First-principles data

- Se3 Sr1 Zr1 in Pnma, orthorhombic: r²SCAN formation energy -1.9 eV atom⁻¹
- O7 V4 in P-1, triclinic: r2SCAN+U site magnetic moment (max.) 1.43 μB, saturation magnetization 0.63 T, energy of the lowest non-ferromagnetic order relative to the ferromagnetic state 7 meV per magnetic atom
- Al2 O4 Sr1 in P2<sub>1</sub>, monoclinic: HSE06 largest eigenvalue of the κ<sub>l</sub> tensor at room temperature (HSE06 + BTE) 2.78 W/m·K
- 2H-WTe<sub>2</sub>: HSE06 calculated electronic band gap 1.1 eV [observed: WTe2 (1T' monolayer, Pmn21): band gap 0.06 eV (monolayer, film, ARPES)]
- Ag1 Ga1 O4 Zn2 in I-42m, tetragonal: r²SCAN formation energy -1.4 eV atom⁻¹
- N1 Sr2 in R-3m, rhombohedral: Meep, on r2SCAN WGP extinction ratio at 365 nm 10.4 dB, transmittance of the wire-grid polariser at a wavelength of 365 nm 65 %
- PbSc4Se3 in I4/mmm: r²SCAN V/N 22 A^3/atom
- Ge1 O8 Ti3 in Amm2, orthorhombic: HSE06 calculated minimum direct band gap 3.24 eV, calculated electronic band gap E<sub>g</sub> with SOC included 3.24 eV
- TlTeS in P21: HSE06 with spin-orbit coupling conduction-band-edge spin splitting calculated with HSE06 12 meV, CBM k-linear spin-splitting strength (HSE06+SOC) 0.32 eV Å, proportion of Rashba-type spin texture at the CB edge calculated with HSE06 0.00 %, uniaxial spin fraction at the CB edge (HSE06) 100 %, overall proportion of CBM spin polarization along one axis from HSE06 100 %, valley splitting Δ<sub>v</sub> of the valence band edge at the HSE06 level 0.000 meV
- Al1 Fe3 Mn4 (001) in Immm, orthorhombic: r²SCAN γ<sub>surf</sub> 2.2 J m⁻²
- S1 Si1 Te1 in P-1, triclinic: r²SCAN V/N 33 A^3/atom
- Ru2 Te2 Y7 in Imm2, orthorhombic: HSE06 calculated electronic band gap 0.0 eV
- Hf1 Mg1 N2 in R-3m, rhombohedral: r²SCAN crystal density 8.55 g/cm3, decomposition energy (negative if stable) 13 meV/atom, cohesive energy E<sub>c</sub> 6.08 eV atom⁻¹
- Ca2InGe2 in P4/mbm: PBEsol total magnetic moment per atom 0.0 μB/atom
- Al1 Hf1 Mo1 in Amm2, orthorhombic: r²SCAN B<sub>0</sub> 159 GPa
- Ga1 Na1 Se4 Zn2 in I-42m, tetragonal: r²SCAN G 18 GPa, modulus of elasticity 47 GPa